Simulation summary

Crystal  Symmetry  System  experiment  Functional  Remark  Result
B2 NiMn  Pm-3m  external pressure of 16 GPa  NiMn (Pm-3m) at ambient pressure: volume = 13.23 Å³/atom (diffraction)  MEAM (force field)  -  atomic volume 10.7 Å3/atom
YAlO3  Imma  ε_[100] = -2.25%, uniaxial  -  GGA-PBEsol  -  CBM effective mass 0.80 m_e
TiO2(B)  -  ε_[010] = -1.5%, uniaxial  unstrained TiO2 (anatase, I41/amd): smallest direct gap = 3.5 eV  GGA-PBEsol  -  theoretical minimum direct band gap 3.004 eV
Ba2ZrSnO6  P4/mmm  -  -  rSCAN  -  CBM effective mass 0.33 m_e
MgGeN2  R3m  biaxially strained by +0.8% in the (0001) plane  -  r²SCAN  -  total energy per atom referenced to zero strain 1.519 meV per atom; mean in-plane stress σ_∥ (positive = tensile) 2.752 GPa
MoPt2-type VPt2  Immm  -1.2% biaxial strain in the (100) plane  -  PET-OMat-S (machine-learned potential)  -  total energy per atom referenced to zero strain 5.737 meV per atom; mean in-plane stress σ_∥ (positive = tensile) -5.224 GPa
GaAlSb2  P3m1  -  -  GGA-PBEsol  -  atomic volume 28.9 Å3/atom
Sr2H3NO6  P-62m  -  -  GW (G0W0@PBE)  -  theoretical minimum direct band gap 6.915 eV
FeCoB  Cm  ε_[010] = -1.6%, uniaxial  -  GGA-PBEsol  -  electronic density of states near the Fermi level (within about 0.4 eV) 0.885 states/eV per atom; spin polarisation in the vicinity of the Fermi level -27.23 %; highest spin moment of any atom 1.909 μ_B; total energy per atom referenced to zero strain 2.103 meV per atom; longitudinal stress in uniaxial tension (+) or compression (−) -4.958 GPa
PbZrO3  I4/m  using the PbTiO3 cell parameters  -  GGA-PBE  -  CBM effective mass 0.34 m_e
Pb2TeSe  P4/mmm  -  -  rev-vdW-DF2  -  shear modulus (VRH average) 26.53 GPa; E_VRH 66.56 GPa; C11 79.72 GPa; C12 49.10 GPa; C13 6.62 GPa; C33 122.1 GPa
HfTiS4  P-3m1  ε_[0001] = -1.2%, uniaxial  -  PBE+D3(BJ)  doubtful: the gap is so narrow that the bands may be crossed or inverted  theoretical band gap E_g 0.05 eV
B11 TiCu  -  external pressure of 16 GPa  TiCu (amorphous) at ambient pressure: density = 6.25 g/cm³; TiCu (γ, B11, P4/nmm) at ambient pressure: a = 3.107, c = 5.919 Å  GGA-PBEsol  -  unit cell dimension a 2.981 angstrom; unit cell dimension c 5.686 angstrom; density 7.325 g/cm³; mean distance to the closest neighbouring atom 2.490 angstrom; shortest Ti–neighbor distance in the first coordination shell 2.530 angstrom; distance from titanium to the furthest atom in its first coordination sphere 3.036 angstrom
MgCdSSe  P3m1  biaxially strained by -0.8% in the (10-10) plane  -  r²SCAN  -  theoretical band gap E_g 1.98 eV
LaCrGe2  Cmcm  shear strain of +2.25% between the [100] and [001] directions  -  WC  -  net spin moment 0.85 μB per atom
rock-salt TiN  Fm-3m  ε_[110] = -0.75%, uniaxial  -  GFN1-xTB (tight binding)  -  total energy per atom referenced to zero strain 0.389 meV per atom; longitudinal stress in uniaxial tension (+) or compression (−) -2.075 GPa